Simulation summary

MgAg2 (space group No. 63), pressurized to 4 GPa by MACE-MPA-0 (machine-learned potential) -> mean atomic volume 17.4 Å3/atom
Hf2TiN2 (space group No. 160) by PBE -> mean atomic volume 13.2 Å3/atom
HfSeTe, sheet by r2SCAN -> calculated electronic band gap 0.00 eV
GaAl2N3 (space group No. 156) by WC (remark: doubtful: it includes the strain energy of another functional's geometry) -> E_form -1.35 eV per atom
Ge2Sn (space group No. 156), -2.25% equibiaxial strain in (0001), other strain components zero by PBE (remark: doubtful) -> total energy per atom referenced to zero strain 11.34 meV atom⁻¹
SiO2 (space group No. 1) by Tersoff (force field) -> mean atomic volume 18.6 Å3/atom; vs experiment: volume = 14.74 Å³/atom (diffraction)
GaSBr (space group No. 59) by revPBE+D3 (remark: doubtful) -> CBM effective mass 0.49 m_e
BaSrZr2O6 (space group No. 38) by LDA -> harmonic average of the effective mass of holes over crystal directions 1.267 m_e
HfZrO4 (space group Pc), +1.6% uniaxial strain along [010] by GW (G0W0@PBE) -> calculated min. direct gap 5.830 eV
SiC (space group No. 194) by PBE -> density ρ 3.901 g/cm^3, average nearest-neighbor distance 2.044 angstrom, a-axis lattice constant 2.877 angstrom, lattice parameter c 4.762 angstrom, shortest interatomic distance involving Si 2.044 angstrom; vs experiment: SiC (α (6H), P63mc): density = 3.2 g/cm³
Al2SeS, sheet, +2% biaxial strain in its plane by optB88-vdW (remark: without LO-TO splitting) -> top zone-centre optical mode 462 1/cm
NiI2, sheet by PBE -> CBM depth below vacuum 4.90 eV
Ba2Hf2P3I3 (space group P-6m2) by LDA -> electronic DOS in a window of about ±0.2 eV centered on the Fermi energy 0.244 states/eV per atom
Li2TaNbO6 (space group No. 5) by PBE (remark: doubtful: it includes the strain energy of another functional's geometry) -> E_form -2.62 eV per atom
Cd4SSeTe2 (space group No. 160), +4.5% equibiaxial strain in (0001), other strain components zero by PBE -> total energy per atom referenced to zero strain 31.78 meV atom⁻¹, average of the two in-plane principal stresses (tension taken as positive) 3.387 GPa
MgCl2 (space group P42/mnm), +1% biaxial strain in the (001) plane by PBE -> lowest optical phonon frequency at Γ (imaginary shown as negative) 32.12 1/cm, ⟨ε∞⟩ 2.954, zero-frequency electronic refractive index (directional average) 1.719, optical birefringence (extraordinary minus ordinary) 0.012; vs experiment: unstrained MgCl2 (R-3m): refractive index = 1.59 (298 K)
NiSnTa2O8 (space group C2/m) by LDA -> maximum site-projected spin moment 1.515 Bohr magnetons
demicheleite-(Br) (BiSBr), +2.25% axial strain in the [010] direction by r²SCAN+D3(BJ) -> harmonic average of the effective mass of holes over crystal directions 0.818 m_e, total energy per atom referenced to zero strain 2.138 meV atom⁻¹, stress along the uniaxial loading direction (positive for tension) 1.111 GPa
WO3 (space group No. 63), -2% axial strain in the [100] direction by r2SCAN -> lowest optical phonon frequency at Γ (imaginary shown as negative) -44.50 1/cm
ordered Ge1.5Si1.5N4 (space group No. 6) by PBE (remark: doubtful: it includes the strain energy of another functional's geometry) -> E_form -0.54 eV per atom
B2 PdAl by LDA -> mean atomic volume 13.8 Å3/atom
NbRh2CuAl8 (space group No. 65) by PBE -> electronic DOS in a window of about ±0.4 eV centered on the Fermi energy 0.428 states/eV per atom
InGa3Al2Sb6 (space group No. 8) by r2SCAN -> mean atomic volume 30.1 Å3/atom
CuMnP (space group P-62m) by MACE-MPA-0 (machine-learned potential) (remark: doubtful: it relaxed to a cell whose proportions differ from the given one's by over 8%) -> lowest optical phonon frequency at Γ (imaginary shown as negative) 82.71 1/cm